Li3Ag2F5 (Immm, no. 71), (001) biaxial strain, ε = -1.6% | r2SCAN | orientationally averaged effective hole mass (harmonic average) 2.118 mₑ
SnSe, sheet, on the lattice of PbSe | PBE | electron affinity (EA) 3.59 eV
Al2O3 (P-3m1, no. 164) | PBEsol | lowest zone-centre optic mode frequency (negative when imaginary) 113.1 cm-1
CaFe2As2O8 (P1, no. 1) | PBE+U | magnetization M 0.61 Bohr magnetons per atom
CaTiO2Te (P3m1, no. 156) | MACE-MPA-0 (machine-learned potential) | bulk modulus B 78 GPa
PtNi3Ge2Si2 (Pm, no. 6), (100) biaxial strain, ε = +3.6% | PBEsol | maximum first-shell bond length around germanium 2.843 Å | strain perpendicular to the (100) plane -3.679 %
AlTaC2 (P3m1, no. 156) | PET-OMat-S (machine-learned potential) | c44 74.17 GPa
In2PAs (Pm), +0.5% biaxial strain in the (001) plane | SevenNet-l3i5 (machine-learned potential) | elastic strain energy 0.461 meV atom⁻¹ | mean in-plane normal stress in the tension-positive convention 0.521 GPa
Na5AuO2S (P4/mmm, no. 123), (001) biaxial strain, ε = -2.4% | PBE0@PBE | calculated lowest direct bandgap 4.330 eV
Al3TaO7 (C2221, no. 20) | MACE-MPA-0 (machine-learned potential) | atomic volume 10.4 A^3/atom
CrMoO6, isolated sheet, isotropic in-plane strain of -1% | LDA (remark: doubtful) | electron affinity (EA) 7.62 eV
SbSeS (C2/m, no. 12) | PBE+D3(BJ) | smallest first-neighbour distance of selenium 2.389 Å | maximum first-shell bond length around selenium 2.823 Å
orthorhombic CaBr2 | PET-OMat-S (machine-learned potential) | atomic volume 34.4 A^3/atom; vs measured: volume = 32.74 Å³/atom (diffraction)
TaC (P63/mmc), started as wurtzite | r2SCAN | electronic DOS in a window of about ±0.2 eV centered on the Fermi energy 0.414 states/eV per atom | total energy with respect to the NaCl-type structure 138.6 meV atom⁻¹
Sr2CuCrO4 (P4/mmm, no. 123) | r2SCAN (remark: not the ground state) | magnetization M 0.48 Bohr magnetons per atom
Ga4Al4As7Sb (Pm, no. 6), -3% [001] uniaxial strain | PBEsol | lattice parameter along the a axis 7.069 Å | b 4.071 Å | length of lattice vector c 13.02 Å | ρ 4.641 g/cm^3 | mean nearest-neighbour distance 2.437 Å | smallest first-neighbour distance of arsenic 2.413 Å